Calculated properties

compound & space group & case & theory & volume per atom [Å³/atom] & experimental value \\
\hline
In2Ga3P3Sb2 & R3m & - & r²SCAN+SOC & 26 & - \\
Ni2CuIn & I4/mmm & - & SevenNet-0 (machine-learned potential) & 13 & - \\
CoCu$_2$In$_2$ & P3m1, #156 & at p = 16 GPa & DFT-HSE06 & 15 & - \\
KH & P63/mmc & - & DFT-PBEsol & 21 & KH (Fm-3m): volume 23.15 Å³/atom (diffraction) \\
ordered Ba$_{0.75}$Sr$_{0.25}$ & Pm$\bar{3}$m, #221 & - & DFT (LDA) & 53 & - \\
1T-TiS$_2$ & - & - & r²SCAN+rVV10 & 19 & volume 19.14 Å³/atom (diffraction) \\
YZr2Al6 & P6/mmm & - & DFT-r2SCAN & 19 & - \\
Ru3NbN4 & Pm-3m & - & DFT-PBEsol & 10 & - \\
BiNbO4 & C2 & - & optB88-vdW & 16 & BiNbO4 (P-1): volume 13.55 Å³/atom (diffraction) \\
TiNiPd$_2$ & P4/mmm, #123 & at p = 3 GPa & TM & 13 & - \\
orthorhombic Cu$_3$Ge & - & [001] axis strained uniaxially by -1.5% & DFT-PBEsol & 12 & - \\
Sc$_3$Sb$_2$Se & P$\bar{3}$m1, #164 & - & DFT-PBEsol & 23 & - \\
InAl3N3As & R3m & - & DFT (LDA) & 14 & - \\
TiSn3SSe7 & P3m1 & - & rVV10 & 26 & - \\
CsNa$_2$BiBr$_6$ & R3, #146 & ε$_{biax}$ = -1.2% in the (0001) plane & PET-OMat-S (machine-learned potential) & 37 & - \\
δ-NbN & - & - & DFT-PBEsol & 11 & volume 10.50 Å³/atom (diffraction) \\
Al$_2$Ga$_2$P$_2$BiSb & Pmm2, #25 & - & DFT-HSE06 & 25 & - \\
Fe$_2$Ni$_2$Al & R$\bar{3}$m, #166 & - & HISS & 12 & - \\
ordered Sn$_{0.2}$Ge$_{0.8}$Se$_{0.8}$Te$_{0.2}$ & R3m, #160 & - & rVV10 & 26 & - \\
TiAl$_5$ & Amm2, #38 & - & DFT (LDA) & 16 & - \\
HfSe & I4$_1$md, #109 & - & DFT (LDA) & 19 & - \\
SrCd$_2$SnSi & I4mm, #107 & - & SCAN+rVV10 & 25 & - \\
SnPbSi & P-3m1 & - & AM05 & 32 & - \\
RbCa$_2$O$_6$I & R$\bar{3}$, #148 & - & SevenNet-l3i5 (machine-learned potential) & 16 & - \\